{"compound": "D022 TiAl3", "space_group": "I4/mmm", "system": "(100) surface, 7.6 Å film", "method": "WC", "density of states within about 0.2 eV of the Fermi energy [states/eV per atom]": 0.730}
{"compound": "TiSn2Si3O12", "space_group": "P2", "method": "r2SCAN+rVV10", "alloy formation enthalpy from the P2 parent compounds TiSiO4 and SnSiO4 [meV/atom]": -4.259}
{"compound": "ScAlO3", "space_group": "R-3c", "method": "r²SCAN", "formation enthalpy [eV atom⁻¹]": -3.48}
{"compound": "SnPbGe2Se2S2", "space_group": "P1, No. 1", "method": "GGA-PBEsol", "cell volume per atom [Å^3/atom]": 23.8}
{"compound": "ordered SnSe0.375S0.625", "space_group": "Cm, No. 8", "method": "r²SCAN", "directionally averaged hole effective mass (harmonic mean) [m_e]": 0.304}
{"compound": "Sn2PtS4Se2", "space_group": "P-3m1, No. 164", "system": "Br substitutional on S (Br_S) (next to 3 Sn), 1 in 16", "method": "r2SCAN+rVV10", "remark": "doubtful: it includes the strain energy of another functional's geometry", "substitution energy [eV]": 0.10}
{"compound": "Al2NP(11-20) surface", "space_group": "P3m1, No. 156", "system": "8.7 Å film", "method": "LDA", "VBM depth below vacuum [eV]": 5.12}
{"compound": "CsKH2F4", "space_group": "I422, No. 97", "method": "LDA", "density ρ [g/cm^3]": 3.518, "mean distance to the closest neighbouring atom [Å]": 1.570, "lattice parameter a [Å]": 5.759, "c [Å]": 7.117, "average distance from Cs to its 8 nearest neighbors [Å]": 2.847, "average distance from K to its 8 nearest neighbors [Å]": 2.847}
{"compound": "Bi7AsSe4", "space_group": "P3m1, No. 156", "method": "r²SCAN", "remark": "doubtful", "density of states within about 0.4 eV of the Fermi energy [states/eV per atom]": 0.426}
{"compound": "CoIr3", "space_group": "Pm-3m, No. 221", "method": "PET-OMat-S (machine-learned potential)", "formation enthalpy [eV atom⁻¹]": 0.04}
{"compound": "Sn2PtS2Se4", "space_group": "Cm, No. 8", "system": "freestanding sheet, 1 layer", "method": "PBE+D3(BJ)", "theoretical band gap [eV]": 1.00}
{"compound": "B27-TiB", "method": "r²SCAN", "lattice parameter a [Å]": 6.102, "lattice constant b [Å]": 3.048, "c [Å]": 4.555, "expt.": "a = 6.12, b = 3.06, c = 4.56 Å (diffraction, on the paper's own axes)"}
{"compound": "InN(110) surface", "space_group": "F-43m, No. 216", "system": "14.1 Å film", "method": "GGA-PBEsol", "mean distance to the closest neighbouring atom [Å]": 2.130, "slab thickness d between the centres of the outermost atoms [Å]": 12.46, "closest atom–atom distance [Å]": 2.061}
{"compound": "trigonal SbI3", "method": "HSE06@PBE", "theoretical band gap [eV]": 2.58, "expt.": "band gap = 2.2 eV"}
{"compound": "PdNiSi2", "space_group": "P2_1, No. 4", "method": "PET-OMat-S (machine-learned potential)", "formation enthalpy [eV atom⁻¹]": -0.34}
{"compound": "Al5InAs6", "space_group": "Cm", "method": "GFN1-xTB (tight binding)", "cell volume per atom [Å^3/atom]": 22.3}